Ca₃Rh₅In (P3̄m1, no. 164) / r²SCAN / atomic volume 18.6 Å3/atom
dithallium sulfide (Tl₂S) (P3̄m1, no. 164) / vdW-DF-cx / atomic volume 29.6 Å3/atom [measured: volume = 28.71 Å³/atom (diffraction)]
Cu₂TiSe₃ (C2/m, no. 12) / HSE / atomic volume 19.7 Å3/atom
CdBi₂O (Pmna, no. 53) / r²SCAN / atomic volume 24.4 Å3/atom
LiAg3 (Pm-3m) / r²SCAN / atomic volume 16.5 Å3/atom
Cu₃Ti₂O₆ (C2/m, no. 12) / r2SCAN+U / atomic volume 12.6 Å3/atom
Ag₂HgZn₂ (I4mm, no. 107) / r2SCAN+rVV10 / atomic volume 16.5 Å3/atom
CsRb₅BaSi₈O₂₀ (Pc, no. 7) / r²SCAN / atomic volume 16.4 Å3/atom
ScAsSe₂S (Pnma, no. 62) / r2SCAN+rVV10 / atomic volume 23.9 Å3/atom
Nb₃N₄ (I4̄3m, no. 217) / r²SCAN / atomic volume 11.7 Å3/atom
LiCuMgGeTe₄ (I4̄, no. 82) / r²SCAN / atomic volume 29.8 Å3/atom
Al₂Ti₂SiO₉ (C2/c, no. 15) / r²SCAN / atomic volume 9.2 Å3/atom
potassium iron disulfide (KFeS₂) (C2/c, no. 15) / r²SCAN / atomic volume 25.0 Å3/atom [measured: volume = 24.80 Å³/atom (diffraction)]
HgZn₂Te₃ (Imm2, no. 44) / HSE / atomic volume 30.9 Å3/atom
trithorium tetranitride (Th₃N₄) (I4̄3d, no. 220) / r2SCAN+rVV10 / atomic volume 15.8 Å3/atom [measured: Th3N4 (R-3m): volume = 16.96 Å³/atom (diffraction)]
MgBe₂S₃ (Cmc2₁, no. 36) / HSE / atomic volume 16.7 Å3/atom
YZr₅N₆ (C2/m, no. 12) / r²SCAN / atomic volume 12.4 Å3/atom
Li₂TaSbO₆ (R3̄, no. 148) / r²SCAN / atomic volume 10.5 Å3/atom
Pd6Ga2S9 (F222) / r²SCAN / atomic volume 19.5 Å3/atom
MgTi₃N₄ (Pm3̄m, no. 221) / r²SCAN / atomic volume 9.5 Å3/atom
B₂AsP (I4̄2d, no. 122) / r²SCAN / atomic volume 12.6 Å3/atom
ordered Ba₀.₅Ca₀.₅Pt₂ (P6/mmm, no. 191) / r²SCAN / atomic volume 23.5 Å3/atom
Lu₂NiP₂ (P6₃/mmc, no. 194) / r²SCAN / atomic volume 17.8 Å3/atom
SrTa₃O₈ (Amm2, no. 38) / r²SCAN / atomic volume 13.3 Å3/atom
Ca₃Sc₄O₈ (R3̄m, no. 166) / r²SCAN / atomic volume 12.6 Å3/atom
MgAl₄SiP₆ (P2₁, no. 4) / r²SCAN / atomic volume 20.6 Å3/atom
Ti₃SnO₈ (Immm, no. 71) / HSE / atomic volume 10.7 Å3/atom
Zr2Cl3 (P-3m1) / r2SCAN+rVV10 / atomic volume 21.9 Å3/atom
In₆RuSi₂O₈ (Fm3̄m, no. 225) / r2SCANh / atomic volume 14.7 Å3/atom
Zn(OH)₂·H₂O (P31c, no. 159) / r²SCAN / atomic volume 11.0 Å3/atom
Cu₄Mn₁₃Al₁₁Te₃₂ (P3m1, no. 156) / r2SCAN+rVV10 / atomic volume 29.4 Å3/atom
Sc₄MgPdAu₉ (I4, no. 79) / r²SCAN / atomic volume 18.1 Å3/atom